When Ga2Cu3Pt2 (R3m) is calculated with r2SCAN meta-GGA, the volume is 13.8 A^3/atom. When BeCdPb2S4 (P3m1) (on the lattice of Pb2CdBeSe4) is calculated with WC, the theoretical minimum direct energy gap is 1.136 eV. We ran HSE06 hybrid DFT on In2MgSiO6 (R-3) (on the lattice of MgY2SiO6) and found that its theoretical minimum direct energy gap is 3.691 eV and its harmonic mean of the directional hole effective masses is 2.055 mₑ. We ran GFN1-xTB (tight binding) on Nb5Se4 (I4/m) (+1.5% shear strain between [001] and [100]) and found that its average DOS within approximately ±0.2 eV of the Fermi level is 1.263 states/eV per atom, its E_strain is 0.537 meV per atom and its shear stress is 0.552 GPa. When CrTi3Ge4 (R-3m) is calculated with GGA-PBEsol, the magnetization M is 0.25 μB/atom. When Ir8Mn (I4/mmm) is calculated with PET-OMat-S (machine-learned potential) (remark: without LO-TO splitting), the top zone-centre optical mode is 204 cm⁻¹. When AuCd-type PtMo is calculated with HSEsol, the theoretical electronic band gap is 0.00 eV. When ZnSc6S2 (P-62c) is calculated with r2SCAN meta-GGA, the E_form is -0.89 eV atom⁻¹. When Al2NiRhFe2Ti2 (P-4m2) is calculated with GGA-PBEsol, the volume is 12.5 A^3/atom. We ran HSE06 hybrid DFT on Cd3MgS2Se2 (R3m) and found that its theoretical minimum direct energy gap is 1.946 eV. We ran HSE06 hybrid DFT on TiRh10Ge5 (Pm) and found that its E_form is -0.77 eV atom⁻¹. We ran GGA-PBEsol on Sn2Si4GeC (Pm) (at 6 GPa) and found that its volume is 19.4 A^3/atom. When GaInNiTe4 (I-4) is calculated with MACE-MPA-0 (machine-learned potential), the G_H is 12.99 GPa, the Hill Young's modulus E_H is 34.04 GPa, the single-crystal elastic constant C11 is 41.60 GPa, the single-crystal elastic constant C12 is 28.12 GPa, the single-crystal elastic constant C13 is 22.81 GPa and the single-crystal elastic constant C33 is 39.68 GPa. We ran TM on TaBa2O4 (I4/mmm) and found that its average DOS within approximately ±0.2 eV of the Fermi level is 0.299 states/eV per atom. When β-As2Te3 (R-3m) (+2.4% uniaxial strain along [0001]) is calculated with HSE06+D3, the theoretical electronic band gap is 0.50 eV. In the lab, unstrained As2Te3 (C2/m) shows a band gap of 1.0 eV (298 K). When Ni2PtFe2Mn (P4mm) (+1% biaxial strain in the (001) plane) is calculated with r2SCAN meta-GGA (remark: doubtful), the magnetization M is 0.00 μB/atom. We ran GGA-PBEsol on Ru3CoMn2Ca3As6 (F222) and found that its volume is 17.1 A^3/atom. When CaPb2B2Se6 (C2/m) is calculated with HSE06 hybrid DFT, the mean distance between the lead site and the 9 closest atoms is 3.456 Å. We ran evGW0@r²SCAN on Sc2Si4O11 (P-1) and found that its theoretical minimum direct energy gap is 7.571 eV. We ran MACE-MPA-0 (machine-learned potential) on Ni2Pd9S (P4/mmm) and found that its lowest zone-centre optic mode frequency (negative when imaginary) is -148.3 cm⁻¹. When Ni3GeSe2 (P6_3/mmc) is calculated with r²SCAN+D3(BJ), the volume is 15.8 A^3/atom. We ran AM05 on chalcopyrite AlAgS2 (I-42d) (-1% biaxial strain in the (100) plane) and found that its volume is 20.7 A^3/atom. In the lab, unstrained AlAgS2 (I-42d) shows a volume of 20.80 Å³/atom (diffraction). We ran MACE-MPA-0 (machine-learned potential) on Al2Au3PdCa2 (P3m1) (remark: without LO-TO splitting) and found that its top zone-centre optical mode is 246 cm⁻¹. When K2PdSe2 (Cmc21) is calculated with r2SCAN meta-GGA (remark: doubtful), the power reflection coefficient at 589 nm is 33.50 % and the k (589 nm) is 0.741.